Simulation summary

PET-OMat-S (machine-learned potential) gives a neutral Y-on-Sc antisite defect in YSc₄ (space group C2/m) (30-atom cell, Y-rich) a defect formation enthalpy ΔH_f of 0.1 eV.

HSE06 predicts that Pt₇Ag₂ (space group P3̄1m) (remark: doubtful: it includes the strain energy of another functional's geometry) has an E_form of 0.0 eV per atom.

SCAN gives HMgOF (space group Pmn2₁) (remark: doubtful) a hole effective mass m_h* harmonically averaged over directions of 1.702 m_e.

HSE03 gives W(110) surface (space group Pm3̄n) (11.6 Å film) a workfunction of 4.7 eV. In the lab, W (bcc, Im-3m) shows a work function of 5.22 eV ((110) face).

HSE06 predicts that a neutral vacancy on the P sublattice in Sc₈P₃Te₃S (space group R3̄m) (30-atom cell, from the pure elements) (remark: doubtful: it includes the strain energy of another functional's geometry) has a defect formation enthalpy ΔH_f of 4.3 eV.

MACE-MPA-0 (machine-learned potential) predicts that HfZrO (space group P2/m) (remark: doubtful) has an E_mix (ref. Zr₂O and Hf₂O, both Pnnm) of 8.897 meV per atom.

r2SCAN predicts that MgLa₂Y(100) surface (space group I4̄m2) (7.4 Å film) has a mean nearest-neighbor separation of 3.333 Å, a height difference between the highest and lowest nuclei in the film of 4.804 Å and a shortest interatomic distance of 3.189 Å.

HISS+SOC gives a nanosheet of BiSF (space group Pnma) (2 layers) a calculated band gap E_g of 2.6 eV.

LDA gives a Ga-for-Si substitution (site 2 of 5) in Si₄C (space group Imm2) (1 in 40) an electronic DOS in a window of about ±0.4 eV centered on the Fermi energy of 0.096 states/eV per atom.

r2SCAN gives Hf₃Ru₂NiGa₂Al (space group Amm2) a mass density of 11.04 g/cm3, a mean nearest-neighbor separation of 2.593 Å, a lattice parameter a of 3.281 Å, a unit-cell parameter b of 12.34 Å, a cell length c of 7.149 Å and a mean bond length at the Hf site for 13-fold coordination of 2.939 Å.

PBEsol gives KCuFCl2 (space group I4/mcm) an electronic DOS in a window of about ±0.2 eV centered on the Fermi energy of 0.228 states/eV per atom.

MACE-MPA-0 (machine-learned potential) gives MgNi₂Al (space group P4/mmm) a C44 of 84.50 GPa, a ν (Hill average) of 0.298, a longitudinal wave velocity of the polycrystalline aggregate of 5.811 km s⁻¹, a S-wave velocity of the polycrystalline material of 3.116 km s⁻¹ and a Debye temperature derived from elastic moduli of 440.4 K.

HSEsol gives VPdAu(110) surface (space group I4mm) (3.9 Å film) (remark: doubtful) a magnetization M of 0.9 μB/atom.

BLYP gives Ca₃La₄ (space group I4/mmm) an electronic DOS in a window of about ±0.2 eV centered on the Fermi energy of 1.315 states/eV per atom.

r2SCAN predicts that Sc4PdNi3 (space group R-3m) has a lattice parameter a of 4.507 Å and a cell length c of 22.09 Å.

LDA (VWN) gives Ti₂WCu(110) surface (space group P4/mmm) (8.9 Å film) a calculated band gap E_g of 0.0 eV.

r2SCAN gives an Al-for-Ga substitution in Y₂IrGa₃ (space group P6₃/mmc) (1 in 18) a substitution energy E_sub of -0.1 eV.

PBEsol predicts that Si substituting for Cu in 2H-YCuO2 (space group P63/mmc) (1 in 8) (remark: doubtful) has a total spin magnetic moment of the cell of 0.498 Bohr magnetons and a highest spin moment of any atom of 0.044 Bohr magnetons.

optB88-vdW predicts that MgZr₃Ir₂NiAlGa (space group Pm) (remark: doubtful: it includes the strain energy of another functional's geometry) has an E_form of -0.7 eV per atom.

PBEsol gives GeSi₃C (space group R3̄m) an E_form of 0.4 eV per atom.

LDA gives Ru2IrCuAl2 (space group P4/mmm) (remark: doubtful: it includes the strain energy of another functional's geometry) an E_form of -0.4 eV per atom.

LDA predicts that Sc₃SeS₂(100) surface (space group Immm) (7.4 Å film) (remark: doubtful: it includes the strain energy of another functional's geometry) has a surface energy per unit area of 1.2 J/m^2.

PBEsol gives Rb₂NaMnO₄(010) surface (space group P2₁/m) (11.9 Å film) a magnetization M of 0.2 μB/atom.

r2SCAN predicts that Ta₆SnPb (space group F4₁32) has an E_form of 0.1 eV per atom.

r2SCAN predicts that a neutral Mo-on-Pt antisite defect in Mo₃Co₂PtAl₂ (space group Pm) (32-atom cell) has a DOS spin polarization near E_F of -15.25 % and a highest spin moment of any atom of 1.970 Bohr magnetons.

HSE12s gives Nb3SiN (space group Cmcm) (remark: doubtful: the average over energy may be far from the value at the Fermi level itself, and can even change the other way) an electronic DOS in a window of about ±0.4 eV centered on the Fermi energy of 0.349 states/eV per atom.

WC gives a Mn-for-Ni substitution (site 3 of 3) in WNi₇ (space group P6̄m2) (1 in 21) (remark: doubtful: it includes the strain energy of another functional's geometry) a substitution energy E_sub of 0.3 eV.

PBEsol gives Hf3Ta3Zr2V (space group R3) a reflectance at 589 nm of 57.80 %, an index of refraction at 589 nm of 2.484, an index of refraction at 193 nm of 1.163 and an extinction coefficient at 193 nm of 2.571.

PBEsol predicts that a neutral vacancy on the Ir sublattice (5-fold site) in ThIr₂Ge₂ (space group P4/nmm) (40-atom cell, from the pure elements) has a defect formation enthalpy ΔH_f of 1.7 eV.

r2SCAN predicts that the (11-20) surface of HNiOCl (space group P63mc) (6.6 Å film) has a surface energy per unit area of 0.5 J/m^2.

optB86b-vdW gives MgMnP(100) surface (space group P4/nmm) (9.3 Å film) (remark: doubtful: it includes the strain energy of another functional's geometry) a surface energy per unit area of 1.6 J/m^2.

HSE06 gives La₅IrGa₂(010) surface (space group Pbam) (12.1 Å film) (remark: doubtful: it includes the strain energy of another functional's geometry) a surface energy per unit area of 0.8 J/m^2.